First-principles data

Compound & Symmetry & Case & experiment & Method & Remark & Magnetization M [μ_B/atom] \\
\hline
CrFe3S4 & P-43m & - & - & r2SCAN+SOC & doubtful & 1.00 \\
Fe2Pt5Zn & I4/mmm & spins alternating (110) planes & - & r2SCAN meta-GGA & - & 0.00 \\
NiRh$_{2}$ & P$\bar{3}$m1 & - & - & r2SCAN meta-GGA & - & 0.61 \\
Ti3RuCoCu & I4/mmm & - & - & DFT (PBEsol) & - & 0.09 \\
Ag$_{3}$NiRh$_{2}$ & C2/m & - & - & r2SCAN meta-GGA & - & 0.40 \\
Co$_{6}$VGe & P4/mmm & biaxially strained by -0.5% in the (001) plane & - & TASK & doubtful & 0.83 \\
Mn$_{3}$Ge & Pm$\bar{3}$m & magnetic configuration: parallel & Mn3Ge (D0_22, I4/mmm): saturation moment per atom = 0.23 μB (298 K, composition Mn3.4Ge) & r2SCAN+SOC & - & 1.78 \\
W2Ir3Co3 & Pm & - & - & AM05 & - & 0.05 \\
Cr$_{2}$Sr$_{3}$O$_{8}$ & R$\bar{3}$m & uniaxial strain ∥ [0001]: +0.75% & unstrained Cr2Sr3O8 (monoclinic, orbitally ordered, C2/c): saturation moment per atom = 0.1515 μB (single crystal, in a saturating field, 1.5 K, pulsed high-field magnetisation) & DFT (PBEsol) & - & 0.15 \\
Zn$_{3}$CoTi$_{8}$ & P4/mmm & - & - & AM05 & - & 0.00 \\
PtIrBaO$_{6}$ & P312 & - & - & DFT (PBEsol) & - & 0.16 \\
RuSrBa$_{2}$S$_{6}$ & I4/m & - & - & DFT (PBEsol) & - & 0.04 \\
MnCo$_{2}$Fe$_{9}$ & P4/mmm & - & - & r2SCAN meta-GGA & - & 2.59 \\
Ni$_{3}$PdMn$_{2}$ & P2/m & - & - & OFR2 & - & 1.60 \\
VMo$_{2}$Se$_{6}$ & C2/m & - & - & r2SCAN+rVV10 & - & 0.09 \\
Co$_{8}$HfMg$_{3}$ & P3m1 & - & - & MS-B86bl & - & 0.91 \\